Computed values

NbWO₄ in Cmmm, +3.6% biaxial strain in the (001) plane, other dimensions held
functional: PBEsol
mean distance to the nearest neighbour: 2.049 Å
shortest distance from W to its first shell of neighbours: 2.019 Å
longest distance from W to its first shell of neighbours: 2.062 Å

WTiSi₂ in Pmc2₁, +0.75% uniaxial strain along [010]
functional: r2SCAN
volume: 14.3 Å³ per atom

InTe in P6̄m2, -1.5% biaxial strain in the (0001) plane
functional: PBE0
theoretical band gap: 1.72 eV
experiment: unstrained InTe (tetragonal TlSe-type, I4/mcm): band gap 0.4 eV (77 K, scanning tunnelling spectroscopy)

GeSiO4 in Cm, Cm order with 25% unlike pairs
functional: PBE
volume: 19.0 Å³ per atom

Zn₂STe in P3m1, at 1.5 GPa
functional: HSE06@PBE
theoretical band gap: 1.04 eV
experiment: ZnS0.5Te0.5 (alloy) at ambient pressure: band gap 2.36 eV

MoPt in P-6m2, -1% biaxial strain in the (0001) plane
functional: WC
volume: 14.9 Å³ per atom

Si₄C₃Ge in Amm2, +0.8% uniaxial strain along [010]
functional: PBEsol
density of states within about 0.2 eV of the Fermi level: 0.110 states/eV per atom
energy relative to the unstrained cell: 0.445 meV/atom
uniaxial stress, positive in tension: 1.617 GPa

Ruddlesden-Popper Sr₃Fe₂O₆ in I4/mmm, +1.2% biaxial strain in the (110) plane
functional: PBE
remark: doubtful
density of states within about 0.4 eV of the Fermi level: 0.332 states/eV per atom
spin polarisation near the Fermi level: -58.65 %

Pb₂ZrSnO₆ in Pmm2, -0.75% uniaxial strain along [100]
functional: PBE
mean electron mass: 0.37 electron masses

Ga₅YN₆ in Cm
functional: SCAN
theoretical smallest direct gap: 2.258 eV

PbHgTe₂ in P3m1
functional: vdW-DF-cx
theoretical smallest direct gap: 0.482 eV

BaInBi in I4₁md
functional: PBE
remark: doubtful: it includes the strain energy of another functional's geometry
energy of formation: -0.55 eV per atom